PW91 predicts that MnFePdNi (P4mm) has a DOS within ~0.2 eV of EF of 0.647 states/eV per atom, an avg. Fermi velocity vF of 3.778 10⁵ m/s, a spin polarization near the Fermi level of -53.16 % and a largest local spin magnetic moment μ_spin of 3.665 μB.

PBE+D3(BJ) gives a two-dimensional crystal of ordered InSe0.5S0.5 (P3m1) (2 layers thick) an ionisation energy of 5.75 eV.

MACE-MPA-0 (machine-learned potential) gives Ag2In2TeSe3 (Fmm2) a cell volume per atom of 30.5 Å3/atom.

HSE06 hybrid DFT predicts that a (001) slab of reidite (ZrSiO4) (13.3 Å thick) has a calculated energy gap of 5.72 eV. Measurements on bulk ZrSiO4 (amorphous) find a band gap of 6.0 eV.

r2SCAN meta-GGA gives PdAs2(001) surface (Pa-3) (11.9 Å thick) a work function φ of 5.02 eV.

LDA (VWN)+SOC gives hcp Ru (P63/mmc) a calculated energy gap of 0.00 eV. In experiments on it, the band gap is 0 eV (a metal, no gap).

GFN1-xTB (tight binding) gives ordered Ge0.8Si0.2 (I-4m2) a calculated HOMO-LUMO gap of 0.154 eV.

GGA-PBE predicts that Cs2PbSnICl5 (Pmmm) has an average distance from I to its 2 nearest neighbors of 3.076 Å.

WC gives a two-dimensional crystal of 1T-HfSe2 (4 layers thick) an ionisation energy of 5.51 eV.

r2SCAN meta-GGA gives ScInN2 (R-3m) a calculated minimum direct band gap of 3.098 eV.

GGA-PBE predicts that VTaC2(110) surface (P4/mmm) (6.5 Å thick) has a surface energy per unit area of 1.43 J m⁻².

r2SCAN meta-GGA gives ordered Sn0.375Si0.375Ge0.25 (Cm) a calculated energy gap of 0.00 eV.

PET-MAD-S 1.6 (machine-learned potential) predicts that Janus SnSSe (P3m1) (remark: doubtful: it includes the strain energy of another functional's geometry) has an enthalpy of formation of -0.44 eV/atom.

GGA-PBEsol predicts that ordered Ga0.4Al0.6As0.8Sb0.2(11-20) surface (R3m) (6.1 Å thick) has an ionisation energy of 5.13 eV.

r2SCAN meta-GGA predicts that ordered In0.5Ga0.5Sb0.25P0.75 (Cmm2) has a me* of 0.07 m₀.

HSE06@PBE gives HInO2(100) surface (Pmn2_1) (4.9 Å thick) a calculated energy gap of 3.14 eV. As measured, HInO2 (Pmn21) has an optical gap of 3.7 eV (at an unstated temperature, by diffuse reflectance, on a powder).

PET-OMAD-S (machine-learned potential) gives Zr3Al (P6_3/mmc) an enthalpy of formation of -0.29 eV/atom.

DFT-LDA predicts that a neutral Nb-on-Ta antisite (3-fold site) in Ta2NbN3 (P-6) (36-site supercell, all Δμ = 0 relative to the elemental phases) (remark: doubtful: it includes the strain energy of another functional's geometry) has a defect formation energy of 0.00 eV.

PBE+D3(BJ) gives ordered Bi2S1.5Te1.5 (Cm) a mean layer spacing of 9.601 Å.

PBE+D3(BJ) predicts that BiSbSTe2 (R3m) has a cell volume per atom of 29.5 Å3/atom.

r²SCAN+D3(BJ) predicts that the (11-20) surface of SnSi2 (P3m1) (6.2 Å film, hydrogen-capped) has an ionisation energy of 4.91 eV.

GGA-PBE gives a substitutional As impurity at the Te site (next to 6 Sn) in Sn3PbTe4 (Pm-3m) (1-in-16 replacement) an a-axis lattice constant of 6.409 Å, an average bond length at the dopant site (6 nearest neighbors) of 3.011 Å and a volume change per atom of -2.228 %.

vdW-DF-cx predicts that a substitutional Cr impurity at the Nb site in ordered Ta0.5Nb0.5C (P4/mmm) (1-in-8 replacement) has a DOS within ~0.4 eV of EF of 0.371 states/eV per atom, a spin polarization near the Fermi level of 8.05 %, a total spin moment ms of the cell of 1.567 μB and a largest local spin magnetic moment μ_spin of 1.822 μB.

r2SCAN meta-GGA gives the (0001) surface of hcp Ag (P63/mmc) (11.8 Å film) a surface energy per unit area of 0.91 J m⁻². As measured, Ag (Fm-3m) has a mean surface energy of 1.1 J/m² (solid-vapour, at the melting point).